Computed values

[the RPA on formation and cohesion (on r2SCAN's orbitals)] SiB2CS2 in P3m1: RPA energy of formation ΔE_f = -0.46 eV/atom, E_coh (RPA) = 5.16 eV/atom
[the RPA on formation and cohesion (on r2SCAN's orbitals)] Y-Zn compound YZn2 in Imma: RPA energy of formation ΔE_f = -0.42 eV/atom, E_coh (RPA) = 2.59 eV/atom; vs experimental value: formation enthalpy -143.8 kJ/mol, or -0.4968 eV/atom (powder, 298 K, zinc vapour pressure by dew point)
[the RPA on formation and cohesion (on r2SCAN's orbitals)] LiAl(CN2)2 in Pbcn: RPA energy of formation ΔE_f = -0.57 eV/atom, E_coh (RPA) = 5.32 eV/atom
[the RPA on formation and cohesion (on r2SCAN's orbitals)] niobium cobalt boride NbCoB in P-62m (remark: from ferromagnetic hcp Co): RPA energy of formation ΔE_f = -0.54 eV/atom
[the RPA on formation and cohesion (on r2SCAN's orbitals)] InMo3F12 in R-3 (remark: from fcc In): RPA energy of formation ΔE_f = -2.42 eV/atom
[the RPA on formation and cohesion (on r2SCAN's orbitals)] HfPt6In in Fm-3m (remark: from fcc In): RPA energy of formation ΔE_f = -0.79 eV/atom
[the RPA on formation and cohesion (on r2SCAN's orbitals)] c-boron nitride: RPA energy of formation ΔE_f = -1.31 eV/atom, E_coh (RPA) = 6.49 eV/atom; vs experimental value: formation enthalpy -266.8 kJ/mol (cubic (c-BN), 298 K, fluorine combustion calorimetry), cohesive energy 6.5 eV per atom (cubic, corrected for zero-point energy)
[the RPA on formation and cohesion (on r2SCAN's orbitals)] Y4Sc5Zr2Rh9B16 in P-6m2 (remark: from hcp Zr): RPA energy of formation ΔE_f = -0.84 eV/atom
[the RPA on formation and cohesion (on r2SCAN's orbitals)] B5C2 in P21/c: RPA energy of formation ΔE_f = -0.13 eV/atom, E_coh (RPA) = 6.16 eV/atom
[the RPA on formation and cohesion (on r2SCAN's orbitals)] strontium tin selenide Sr3SnSe4 in Pm-3m (remark: from white Sn): RPA energy of formation ΔE_f = -1.88 eV/atom
[the RPA on formation and cohesion (on r2SCAN's orbitals)] Ca4TeSe3 in R-3m: RPA energy of formation ΔE_f = -2.18 eV/atom, E_coh (RPA) = 4.12 eV/atom
[the RPA on formation and cohesion (on r2SCAN's orbitals)] LiSbF6 (lithium hexafluoroantimonate) in R-3: RPA energy of formation ΔE_f = -2.63 eV/atom, E_coh (RPA) = 3.70 eV/atom
[the RPA on formation and cohesion (on r2SCAN's orbitals)] Sr2ZnAsN in P21/m (remark: from grey As): RPA energy of formation ΔE_f = -0.95 eV/atom
[the RPA on formation and cohesion (on r2SCAN's orbitals)] MgBeSiC2 in P3m1: RPA energy of formation ΔE_f = -0.21 eV/atom, E_coh (RPA) = 4.85 eV/atom
[the RPA on formation and cohesion (on r2SCAN's orbitals)] B4O5S in C2: RPA energy of formation ΔE_f = -2.18 eV/atom, E_coh (RPA) = 5.91 eV/atom
[the RPA on formation and cohesion (on r2SCAN's orbitals)] calcite-type sodium nitrate: RPA energy of formation ΔE_f = -0.93 eV/atom, E_coh (RPA) = 3.56 eV/atom; vs experimental value: formation enthalpy -111.72 kcal/mol (291 K), cohesive energy 1795.4 kJ/mol (298 K)
[the RPA on formation and cohesion (on r2SCAN's orbitals)] Sr-Pb compound SrPb in Cmcm: RPA energy of formation ΔE_f = -0.62 eV/atom, E_coh (RPA) = 2.89 eV/atom
[the RPA on formation and cohesion (on r2SCAN's orbitals)] AlO(NO3) in I-4: RPA energy of formation ΔE_f = -1.40 eV/atom, E_coh (RPA) = 4.37 eV/atom
[the RPA on formation and cohesion (on r2SCAN's orbitals)] YHfNi2Si2 in P-6m2: RPA energy of formation ΔE_f = -0.81 eV/atom, E_coh (RPA) = 5.49 eV/atom
[the RPA on formation and cohesion (on r2SCAN's orbitals)] andalusite (Al2SiO5): RPA energy of formation ΔE_f = -3.28 eV/atom, E_coh (RPA) = 6.18 eV/atom; vs experimental value: formation enthalpy -2591.7 kJ/mol (andalusite, 298 K)
[the RPA on formation and cohesion (on r2SCAN's orbitals)] Fe-Co-Al compound FeCo2Al8 in Immm (remark: from ferromagnetic hcp Co): RPA energy of formation ΔE_f = -0.30 eV/atom
[the RPA on formation and cohesion (on r2SCAN's orbitals)] barium phosphide Ba3P4 in Fdd2: RPA energy of formation ΔE_f = -1.12 eV/atom, E_coh (RPA) = 3.80 eV/atom
[the RPA on formation and cohesion (on r2SCAN's orbitals)] zirconium niobium tin silicide Zr3Nb2Sn2Si in Fmm2 (remark: from hcp Zr and white Sn): RPA energy of formation ΔE_f = -0.63 eV/atom
[the RPA on formation and cohesion (on r2SCAN's orbitals)] Sc-Ga compound ScGa in Cmcm: RPA energy of formation ΔE_f = -0.63 eV/atom, E_coh (RPA) = 3.96 eV/atom
[the RPA on formation and cohesion (on r2SCAN's orbitals)] Rh-Be-Al compound Rh2BeAl in P4/mmm: RPA energy of formation ΔE_f = -0.89 eV/atom, E_coh (RPA) = 5.32 eV/atom
[the RPA on formation and cohesion (on r2SCAN's orbitals)] Sb2Te2S in R-3m: RPA energy of formation ΔE_f = -0.17 eV/atom, E_coh (RPA) = 2.70 eV/atom
[the RPA on formation and cohesion (on r2SCAN's orbitals)] Re-Ir compound ReIr in Pmma: RPA energy of formation ΔE_f = -0.32 eV/atom, E_coh (RPA) = 7.88 eV/atom
[the RPA on formation and cohesion (on r2SCAN's orbitals)] BOF (boron oxyfluoride) in Pnma: RPA energy of formation ΔE_f = -2.73 eV/atom, E_coh (RPA) = 5.66 eV/atom; vs experimental value: BOF (phase not stated): formation enthalpy -2.826 eV/atom (298.15 K, solution calorimetry)
[the RPA on formation and cohesion (on r2SCAN's orbitals)] CaBr2F8 in P4/mcc: RPA energy of formation ΔE_f = -1.70 eV/atom, E_coh (RPA) = 2.58 eV/atom
[the RPA on formation and cohesion (on r2SCAN's orbitals)] Sc-Ni-Al compound ScNi2Al in Fm-3m: RPA energy of formation ΔE_f = -0.61 eV/atom, E_coh (RPA) = 4.52 eV/atom
[the RPA on formation and cohesion (on r2SCAN's orbitals)] V3BC2 in Cmcm: RPA energy of formation ΔE_f = -0.61 eV/atom
[the RPA on formation and cohesion (on r2SCAN's orbitals)] damiaoite (PtIn2) (remark: from fcc In): RPA energy of formation ΔE_f = -0.54 eV/atom